DFT-LDA run on Bi3SbSeTe5(010) slab [Cm, #8], 8.6 Å thick finished: surface energy γ = 0.50 J/m^2
DFT-LDA run on monoclinic Ga2O3, Sn-for-Ga substitution (SnGa) (4-fold site), 25% Sn-doped finished: calculated widest gap in the density of states around EF = 0.477 eV, calculated energy separation between the highest filled and lowest empty states = 0.000 eV; vs observed: undoped Ga2O3 (C2/m): band gap = 4.85 eV (300 K)
DFT (PBEsol) run on Hg6Si2O7, Zn substituting for Hg (site 2 of 2) in a sheet, 8.33% Zn finished: ionisation energy = 5.71 eV
PET-OMAD-S+D3(BJ) (machine-learned potential) run on Ga4AlAs2PSb2 [Cm, #8] finished: E_form = -0.20 eV per atom
optB88-vdW run on Ti-Ru-Al compound TiRu2Al [P4/mmm, #123], neutral Ru vacancy (VRu), 32-atom supercell (remark: doubtful) finished: N(E) within ~0.4 eV of EF = 0.526 states/eV per atom
DFT (PBEsol) run on FeSi-type RuSi [P213], (001) surface, 7.0 Å film finished: avg. NN distance rNN = 2.411 Å, film thickness (nucleus to nucleus) = 5.418 Å, minimum distance between any two atoms = 2.401 Å
DFT (PBE) run on Mo2AsP(100) slab [Pmn2_1, #31], 5.0 Å thick finished: avg. NN distance rNN = 2.432 Å, film thickness (nucleus to nucleus) = 3.674 Å, minimum distance between any two atoms = 2.350 Å
HSE06@PBE run on Cd4S3Se(11-20) slab [P3m1, #156], 10.6 Å thick finished: ionisation energy = 6.53 eV
PET-OMAD-S+D3(BJ) (machine-learned potential) run on In2GaP2As(100) slab [Imm2, #44], 8.2 Å thick finished: surface energy γ = 0.91 J/m^2
DFT (PBEsol) run on NaLiIn2Te4 [I422] finished: E_form = -0.52 eV per atom
DFT (PBEsol) run on Ta3SbO10 [Pm, #6], neutral O vacancy (VO) (site 6 of 10), 28-atom supercell finished: average outward movement of the atoms coordinating the defect site = -0.297 Å, maximum atomic displacement in the host lattice = 0.998 Å
DFT (PBE) run on NbMnGe4 [C2/m], (100) surface, 4.2 Å film finished: N(E) within ~0.2 eV of EF = 0.745 states/eV per atom, spin polarisation near the Fermi level = 0.49 %, maximum local spin moment = 2.917 μ_B
r²SCAN+D3(BJ) run on HfTiS2Se2 [P2/m] finished: average spacing between neighboring layers = 5.986 Å
DFT (PBEsol) run on lithium niobium sulfide Li3NbS4 [P-43m, #215], As-for-S substitution (AsS), 1 of 16 replaced finished: net spin magnetisation per cell = 0.999 μ_B, maximum local spin moment = 0.290 μ_B
SevenNet-l3i5 (machine-learned potential) run on Sc2GaAlN4 [Cm] finished: V/N = 10.5 Å^3/atom
PET-OMAD-S (machine-learned potential) run on Ga4Al2AsN3P2 [C2, #5] finished: polycrystalline longitudinal sound velocity = 6.521 km s⁻¹, isotropic aggregate VS = 3.639 km s⁻¹, θD^el = 486.3 K
DFT (PBE) run on B1 ScN, neutral Sc vacancy (VSc), 32-atom supercell (remark: doubtful) finished: net spin magnetisation per cell = 1.002 μ_B
optB88-vdW run on 2H-WTe2, isolated sheet, N = 3 layers finished: calculated lowest direct bandgap = 0.910 eV
r²SCAN+rVV10 run on TaMoSeS3, isolated sheet finished: N(E) within ~0.4 eV of EF = 0.484 states/eV per atom, mixing energy relative to isostructural TaMoSe4 and TaMoS4 sheets = 8.928 meV/atom
PBE+D3(BJ) run on beta-quartz SiO2 finished: E_form = -2.72 eV per atom; vs observed: SiO2 (α-tridymite): formation enthalpy = -909.06 kJ/mol (298 K)
rev-vdW-DF2 run on titanium tin selenide TiSnSe4 [P-3m1, #164], neutral Ti vacancy (VTi), 24-atom supercell, referenced to the pure elements (remark: doubtful: it includes the strain energy of another functional's geometry) finished: ΔEf = 4.91 eV
DFT (PBE) run on rock-salt TiN [Fm-3m, #225] finished: N(E) within ~0.2 eV of EF = 0.424 states/eV per atom, average Fermi velocity = 7.039 10⁵ m/s
DFT (PBEsol) run on Y2PCl3 [P4/mmm, #123], neutral Cl self-interstitial (Cl_i), 24-atom supercell finished: N(E) within ~0.4 eV of EF = 0.154 states/eV per atom
revPBE+D3(BJ) run on orthorhombic ZnGeN2 [Pna21], (100) surface, 13.6 Å film finished: CBM depth below vacuum = 4.25 eV
DFT (PBEsol) run on CaFeOS [P6_3mc, #186], N-for-O substitution (NO), 1 of 8 replaced (remark: not the ground state; doubtful) finished: N(E) within ~0.4 eV of EF = 0.593 states/eV per atom, spin polarisation near the Fermi level = -63.22 %, net spin magnetisation per cell = 23.32 μ_B, maximum local spin moment = 2.872 μ_B
DFT-LDA run on TiSn2S3Se3 [P3m1, #156], Sb-for-Sn substitution (SbSn) (site 2 of 2), 1 of 8 replaced (remark: doubtful: the moment doesn't fit the electron count, so bands are partly filled on this k-mesh) finished: net spin magnetisation per cell = 0.523 μ_B, maximum local spin moment = 0.067 μ_B
DFT (PBE) run on GaAlNP [Pmm2, #25], neutral Al vacancy (VAl), 32-atom supercell, referenced to the pure elements finished: ΔEf = 3.75 eV
PBE+D3(BJ) run on Pt2SSeTe2 [P3m1, #156], isolated sheet, 1-layer slab finished: E_form = -0.23 eV per atom
DFT (PBE) run on BAlAsSb [Pmm2, #25], neutral As vacancy (VAs), 32-atom supercell finished: N(E) within ~0.4 eV of EF = 0.112 states/eV per atom
DFT (PBEsol) run on vacancy-ordered double perovskite Cs2SnCl6(111) slab [Fm-3m, #225], 17.9 Å thick finished: CBM depth below vacuum = 4.14 eV
PBE+D3(BJ) run on InGa3N4 [Amm2], under -0.5% of biaxial strain in the (010) plane ({110} on the underlying cubic axes) finished: calculated widest gap in the density of states around EF = 0.650 eV, calculated energy separation between the highest filled and lowest empty states = 0.650 eV; vs observed: InGa3N4 (alloy, P63mc): band gap = 2.55 eV (film, 105 nm, 295 K, optical transmission)
DFT (PBEsol) run on lanthanum scandium aluminum oxide La2ScAlO6 [R-3, #148], (11-20)-oriented surface, 5.6 Å thick finished: calculated lowest direct bandgap = 3.946 eV